First-principles data

BaAgSb (space group P63/mmc)
functional: DFT-r2SCAN
average volume per atom: 31.8 Å^3/atom
measured: volume 30.99 Å³/atom (diffraction)

ScVO2Br2 (space group Pmm2, no. 25)
functional: r²SCAN+D3(BJ)
highest Γ-point phonon frequency of the simulation cell: 677.9 cm-1
maximum local spin moment: 1.656 μ_B
enthalpy of mixing ΔH_mix from the Pmmn end members ScOBr and VOBr: 18.07 meV/atom

In6AlAs6Sb (space group R3m, no. 160), at 4 GPa
functional: DFT-r2SCAN
lowest q = 0 optical phonon frequency ν_opt (minus sign if imaginary): 22.42 cm-1

GaCl3 (space group P-1), at 3 GPa
functional: GW (G0W0 from r²SCAN)
calculated band gap: 6.47 eV

ruthenium monoboride (space group Immm, no. 71)
functional: DFT-HSE06
DOS near E_F (about ±0.2 eV): 0.235 states/eV per atom
average band velocity magnitude at E_F: 7.864 10⁵ m/s

FePtNi10 (space group C2/m, no. 12), uniaxially strained by -1.6% along [010]
functional: MGGAC
DOS near E_F (about ±0.4 eV): 0.710 states/eV per atom
spin polarisation of the electronic states near the Fermi level: -61.40 %
maximum local spin moment: 3.262 μ_B

tin sesquisulfide (space group C2/m, no. 12)
functional: r²SCAN+rVV10
average volume per atom: 23.1 Å^3/atom
measured: Sn2S3 (Pnma): volume 23.34 Å³/atom (diffraction)

PtCu2Al3 (space group Cmmm, no. 65)
functional: SCAN+rVV10
average volume per atom: 13.1 Å^3/atom

BeZn2Se3 (space group P3m1, no. 156)
functional: DFT-PBEsol
average volume per atom: 20.5 Å^3/atom

KRb3F8 (space group Immm)
functional: DFT-r2SCAN
highest Γ-point phonon frequency of the simulation cell: 419.8 cm-1

Na2CuAsS4 (space group I-42m, no. 121), cell parameters taken from Na2CuSbS4
functional: DFT-PBEsol
calculated band gap: 0.57 eV

Pb4Hg2Se4TeS (space group Cm, no. 8), cell parameters taken from Cd4Hg2Se4TeS
functional: HSE12
calculated lowest direct band-gap energy E_dir: 1.177 eV

Pb2MgSnS4 (space group P2/m, no. 10)
functional: DFT-PBEsol
K_0: 63 GPa

Ba2MgF6 (space group I4/mmm)
functional: PET-MAD-S 1.6+D3(BJ) (machine-learned potential)
average volume per atom: 14.6 Å^3/atom

Hf2WNi (space group P4/mmm, no. 123)
functional: DFT-PBEsol
average volume per atom: 16.8 Å^3/atom

MnNi5 (space group Cmmm, no. 65), [100], [010] shear strain component = +1.12%
functional: r²SCAN+rVV10
DOS near E_F (about ±0.2 eV): 0.656 states/eV per atom
spin polarisation of the electronic states near the Fermi level: -54.98 %
maximum local spin moment: 3.589 μ_B
strain energy: 0.648 meV/atom
shear stress: 1.688 GPa